DFT results

With HSE, we obtain for the YFe4Si2(100) surface (space group P4_2/mnm) (7.0 Å film) a magnetic moment per atom of 1.41 μB per atom. Calculations on HfZrTi2Ge2 (space group Fmm2) with SG4 (remark: doubtful: it includes the strain energy of another functional's geometry) yield a HfTiGe–ZrTiGe mixing energy (I4/mmm endmembers as reference) of 0.647 meV atom⁻¹. Calculations on the Co5CuGa4(101) surface (space group P4/mmm) (11.1 Å film) with HSE yield a calculated bandgap energy of 0.00 eV. Calculations on a neutral Th vacancy in ThOs2 (space group Fd-3m) (24-atom cell, Os-rich) with HSE (remark: doubtful: it includes the strain energy of another functional's geometry) yield an E_form of 2.88 eV. With r2SCAN+SOC, we obtain for Zr4C2PSe (space group P-6m2) a N(E) within ~0.4 eV of EF of 0.333 states/eV per atom. Calculations on the Br_Se defect (site 3 of 8) in Hf2ZrSnSe8 (space group P3m1) (1 in 24) with SCAN (remark: doubtful) yield a net magnetic moment of the simulation cell (spin only) of 0.489 Bohr magnetons and a largest single-site spin moment (m_max) of 0.098 Bohr magnetons. Calculations on sulfur trioxide (space group P2_1/c) with r2SCAN+rVV10 yield a cell length b of 4.020 Å. In the lab, it shows a = 6.2, b = 4.06, c = 9.31 Å (X-ray diffraction, on the paper's own axes). With r²SCAN, we obtain for the V_Cu^× defect in Ni5CuGe2 (space group Pbam) (32-atom cell, from the pure elements) an E_form of 0.78 eV. Calculations on Zr3TaSi2 (space group Fmm2) with GGA-PBEsol yield a N(E) within ~0.2 eV of EF of 0.409 states/eV per atom, a VRH shear modulus G of 107.2 GPa, a Young's modulus E in the Hill approximation of 261.5 GPa, a νH of 0.220, a polycrystalline longitudinal elastic wave velocity vl of 6.154 km s⁻¹ and a vt (polycrystal) of 3.686 km s⁻¹. Calculations on the Ag2V3S6Se(10-10) surface (space group P-62m) (4.7 Å film) with GGA-PBEsol yield a calculated bandgap energy of 0.00 eV. Calculations on the Rh_Au^× defect (next to 2 Au and 6 Bi) in RhAu2Bi4 (space group C2/m) (28-atom cell, from the pure elements) with BEEF-vdW (remark: doubtful: it includes the strain energy of another functional's geometry) yield an E_form of -0.12 eV. With r2SCAN+rVV10, we obtain for HPb2PF10 (space group P-1) a length of lattice vector a of 4.527 Å, a cell length b of 4.704 Å and a lattice constant c of 8.716 Å. With PET-OMat-S (machine-learned potential), we obtain for the Si_P defect in In3GaPSb3 (space group R3m) (1 in 4) a substitution energy of 0.99 eV. With r2SCAN+D3(BJ), we obtain for the v_N^× defect in RbVN2 (space group Fd-3m) (32-atom cell) (remark: doubtful: the moment doesn't fit the electron count, so bands are partly filled on this k-mesh) a calculated widest DOS gap near the Fermi level EF of 0.704 eV and a calculated E_LUMO − E_HOMO of 0.000 eV. With r2SCAN50, we obtain for CaPS3 (space group P21/c) a calculated widest DOS gap near the Fermi level EF of 7.051 eV and a calculated E_LUMO − E_HOMO of 7.051 eV. With r2SCAN+SOC, we obtain for the HfTi2AlN(110) surface (space group Cmcm) (8.9 Å film) a N(E) within ~0.2 eV of EF of 0.841 states/eV per atom. Calculations on the Nb8Fe(001) surface (space group Fmmm) (20.5 Å film) with r²SCAN (remark: doubtful: it includes the strain energy of another functional's geometry) yield a specific surface energy of 2.35 J m⁻². With r2SCAN+D4, we obtain for Cs2K4IBr5 (space group Cmmm) a CsK2Br3–CsK2I3 mixing energy (I4/mmm endmembers as reference) of 21.45 meV atom⁻¹. Calculations on the BaAgSF(100) surface (space group P4/nmm) (16.8 Å film) with r2SCAN+SOC yield an EA of 2.33 eV. Calculations on the Pb_In defect (site 2 of 3) in indium monotelluride (space group C2/m) (1 in 18) with r2SCAN+D3(BJ) yield a length of lattice vector a of 18.47 Å, a cell length b of 4.338 Å, a lattice constant c of 11.04 Å, a mean dopant–neighbour distance over the 4 closest atoms of 2.999 Å and a relative variation of the volume per atom of 0.080 %. With r²SCAN, we obtain for the Sc2RuZn2(110) surface (space group I4/mmm) (4.5 Å film) a calculated bandgap energy of 0.00 eV. Calculations on hexagonal FeGe (space group P6/mmm) with LDA (VWN) yield a magnetic moment per atom of 0.61 μB per atom. Experimentally, FeGe (cubic B20, P213) has a saturation moment per atom of 0.5 μB. Calculations on the In_Pd defect in TiPd2 (space group I4/mmm) (1 in 18) with r²SCAN yield a substitution energy of -0.19 eV. Calculations on the V_Sb^× defect (site 1 of 5) in Ga7As2Sb5 (space group Cm) (42-atom cell, from the pure elements) with GGA-PBEsol (remark: doubtful: a label or description may not fit the structure that was computed) yield an E_form of 2.35 eV. With GGA-PBEsol, we obtain for Co3Pt4Ni (space group I4/mmm) an elastic stiffness c13 of 191.5 GPa, an elastic stiffness c33 of 346.4 GPa, an elastic stiffness c44 of 148.0 GPa, a largest single-site spin moment (m_max) of 1.903 Bohr magnetons, a νH of 0.293 and a polycrystalline longitudinal elastic wave velocity vl of 5.034 km s⁻¹. Calculations on the Pd4Cu(110) surface (space group I4/mmm) (5.8 Å film) with HSE (remark: doubtful: it includes the strain energy of another functional's geometry) yield a specific surface energy of 1.50 J m⁻². Calculations on In2AlGa3N2As4 (space group P1) with PET-OMat-S (machine-learned potential) yield a formation enthalpy of -0.20 eV atom⁻¹. Calculations on the Ni_Au defect in Au2Ag7 (space group P-31m) (16.7% Ni) with MGGAC (remark: doubtful) yield a N(E) within ~0.4 eV of EF of 0.284 states/eV per atom. With HSE, we obtain for the Au_Zn^× defect in NiAu2Zn (space group P4/mmm) (32-atom cell) a N(E) within ~0.4 eV of EF of 0.262 states/eV per atom. With HSE, we obtain for the MoCr2(10-10) surface (space group P6_3/mmc) (8.2 Å film) a N(E) within ~0.2 eV of EF of 0.671 states/eV per atom. With MACE-MPA-0 (machine-learned potential), we obtain for BaPbRu2O6 (space group P3m1) a volume of 15.5 A^3/atom. Calculations on Li2ReI6 (space group P-31m) with r²SCAN (remark: not the ground state) yield a magnetic moment per atom of 0.33 μB per atom.